formula & space group & case & experiment & functional & theoretical band gap [eV] \\
\hline
Ge$_{3}$S$_{4}$Se$_{2}$ & - & atomically thin sheet, on the lattice of Sn3S4Se2 & - & HSE06@PBE & 1.12 \\
Sr$_{2}$HfSnO$_{6}$ & #123 & - & - & PBE & 2.39 \\
HfO2 & P42/nmc & +1.5% biaxial strain in the (001) plane, other dimensions held & unstrained HfO2 (P21/c): band gap 5.9 eV & WC & 4.39 \\
PbBr2 & Cmce & - & PbBr2 (Pnma): band gap 4.1 eV (8 K, two-photon excitation spectroscopy) & PBE0@PBE & 4.05 \\
MgHf$_{2}$O$_{5}$ & #63 & -0.8% uniaxial strain along [010] & - & PBE0@PBE & 7.37 \\
Ga$_{4}$Se$_{3}$S & - & atomically thin sheet & - & r2SCAN & 2.49 \\
ScPb$_{2}$NbO$_{6}$ & #25 & -3% biaxial strain in the (010) plane & unstrained ScPb2NbO6 (alloy, Pm-3m): band gap 3.2 eV (optical absorption edge) & PBEsol & 2.23 \\
CdI2-type hafnium disulfide & - & - & band gap 1.96 eV (n-type) & r²SCAN+D3(BJ) & 1.36 \\
rock-salt NaCl & Fm-3m & at 4 GPa & NaCl (Fm-3m) at ambient pressure: band gap 8.97 eV & GW (G₀W₀@PBE) & 8.61 \\
CrRu$_{2}$Al & #225 & on the lattice of CrFe2Al & - & PBEsol & 0.00 \\
CdHgSeTe & #156 & -1.5% uniaxial strain along [0001] & - & HSE06 & 0.30 \\
Ti$_{5}$SiN$_{8}$ & #216 & on the lattice of Ge5SiN8 & - & r2SCAN & 0.68 \\
TiSiC$_{2}$ & #186 & +3% biaxial strain in the (0001) plane & - & LDA & 1.03 \\
MoNi & #123 & +0.8% biaxial strain in the (001) plane & - & PBEsol & 0.00 \\
Al$_{2}$PAs & #115 & +1% uniaxial strain along [110] & - & GW (G₀W₀@PBEsol) & 2.01 \\
In$_{2}$AlN$_{3}$ & #164 & - & - & HSE06@PBE & 1.90 \\
GeSiO$_{4}$ & #65 & - & - & PBE0@PBE & 5.89 \\
WMoS$_{4}$ & - & atomically thin sheet, +4% biaxial strain in its plane & - & HSE06 & 1.52 \\
low quartz (silica) & - & +1.2% biaxial strain in the (10-10) plane & unstrained SiO2 (hexagonal, P3121): band gap 8.9 eV (direct) & AM05 & 5.53 \\
Cu$_{3}$HgC & #221 & +2.4% biaxial strain in the (001) plane & - & PBEsol & 0.00 \\
titanium dioxide (TiO$_{2}$) & #225 & on the lattice of HfO2 & unstrained TiO2 (phase not stated): band gap 3.05 eV (above 800 K) & AM05 & 0.99 \\
GeSc$_{2}$Se$_{2}$Te$_{2}$ & #119 & -2% biaxial strain in the (001) plane & - & r2SCAN & 0.46 \\
In$_{2}$SeS & #187 & - & - & HSE06@PBE & 1.09 \\
SnSe2 & I-42d & on the lattice of SnS2 & unstrained SnSe2 (1T layered hexagonal (trigonal), P-3m1): band gap 1.0 eV (optical absorption) & HSE06 & 1.83 \\